Calculated properties

Calculations on Te_Mg in chalcopyrite magnesium silicon arsenide (1 of 10 replaced) with DFT (PBEsol) yield a calculated widest gap in the density of states around EF of 0.892 eV and a calculated energy gap between occupied and unoccupied states of 0.892 eV. In experiments on undoped MgSiAs2 (I-42d), the optical gap is 1.83 eV (at an unstated temperature).